First-principles data

At the Stillinger-Weber (force field) level, Cd4HgS5 (space group P3m1) (P3m1 order with 10% unlike pairs) shows a cell volume per atom of 24.9 Å3/atom.
According to non-SCC DFTB (tight binding), SiO2 (silicon dioxide) (space group C2) has a cell volume per atom of 16.2 Å3/atom. In the lab, SiO2 (P3221) shows a volume of 13.03 Å³/atom (diffraction).
According to DFT-PBE, nisbite (nickel diantimonide) (-2.4% (001) biaxial strain) has a cell volume per atom of 21.0 Å3/atom. In experiments on unstrained NiSb2 (Pnnm), the volume is 20.95 Å³/atom (diffraction).
At the DFT-PBE level, indium gold antimonide (InAu2Sb3) (space group P3m1) (remark: doubtful) shows a cell volume per atom of 31.9 Å3/atom.
At the DFT (LDA) level, BaSnO2S (space group P4/mmm) (at 10 GPa) shows a cell volume per atom of 16.1 Å3/atom.
According to DFT-PBE, strontium hafnium ruthenium oxide (Sr2HfRuO6) (space group I4/m) (uniaxially strained by +1.2% along [110]) has a cell volume per atom of 13.2 Å3/atom.
According to DFT-PBEsol, Al2B3Sb5 (space group R3m) has a cell volume per atom of 22.1 Å3/atom.
At the MS2 level, NaCl-type calcium telluride shows a cell volume per atom of 32.4 Å3/atom. Experimentally, it has a volume of 31.93 Å³/atom (diffraction).
According to PET-OMat-S (machine-learned potential), gallium indium nitride (Ga5InN6) (space group C2/m) has a cell volume per atom of 10.5 Å3/atom.
At the DFT-PBEsol level, Li2Pt intermetallic (space group P63/mmc) shows a cell volume per atom of 13.2 Å3/atom. Measurements on Li2Pt (P6/mmm) find a volume of 13.52 Å³/atom (diffraction).
At the DFT-r2SCAN level, rock-salt indium(III) nitride (space group Fm-3m) shows a cell volume per atom of 12.6 Å3/atom. When InN (P63mc) is measured, the volume is 15.39 Å³/atom (diffraction).
According to rev-vdW-DF2, Sr3Co2Se5Cl2 (space group I4/mmm) has a cell volume per atom of 23.8 Å3/atom.
At the rigid-ion Morse (force field) level, BaZrO3 (space group I4/mcm) (-1.5% uniaxial strain along [001]) (remark: doubtful) shows a cell volume per atom of 14.6 Å3/atom. Experiment gives unstrained BaZrO3 (Pm-3m) a volume of 14.73 Å³/atom (diffraction).
According to PBE+D3(BJ), Zn4S3Se (space group P3m1) has a cell volume per atom of 20.1 Å3/atom.
According to GFN1-xTB (tight binding), Pb3MgSe4 (space group R-3m) has a cell volume per atom of 24.5 Å3/atom.
According to PET-MAD-S 1.6 (machine-learned potential), LaNiBN (space group P4/nmm) (+3% biaxial strain in the (100) plane) has a cell volume per atom of 13.3 Å3/atom. In the lab, unstrained LaNiBN (P4/nmm) shows a volume of 13.29 Å³/atom (diffraction).
According to PET-OMat-S (machine-learned potential), MnS (manganese monosulfide) (space group Cmc21) has a cell volume per atom of 22.6 Å3/atom. Experimentally, MnS (F-43m) has a volume of 21.95 Å³/atom (diffraction).
According to DFT (LDA), AlBP2 (space group P-3m1) has a cell volume per atom of 14.1 Å3/atom.
According to PET-OMat-S (machine-learned potential), ZnS (zinc(II) sulfide) (space group P63mc) (at 12 GPa) has a cell volume per atom of 17.7 Å3/atom. Experiment gives ZnS (4-layer polytype, P63mc) at ambient pressure a volume of 19.81 Å³/atom (diffraction).
According to DFT-PBEsol, lithium zirconium molybdenum oxide (Li2ZrMoO4) (space group P-6m2) (+1.5% (0001) biaxial strain) has a cell volume per atom of 10.0 Å3/atom.
At the DFT-PBEsol level, Ca3Pb intermetallic (space group Pm-3m) (uniaxially strained by +0.8% along [001]) shows a cell volume per atom of 31.2 Å3/atom.
At the PBE+D3(BJ) level, HfNCl (space group R-3m) shows a cell volume per atom of 17.0 Å3/atom.
At the DFT-PBE level, ZrSi3O8 (space group C2) shows a cell volume per atom of 16.7 Å3/atom.
At the PET-MAD-S 1.6 (machine-learned potential) level, scandium aluminum nitride (Sc2AlN3) (space group C2/c) (+1% (100) biaxial strain) shows a cell volume per atom of 10.5 Å3/atom.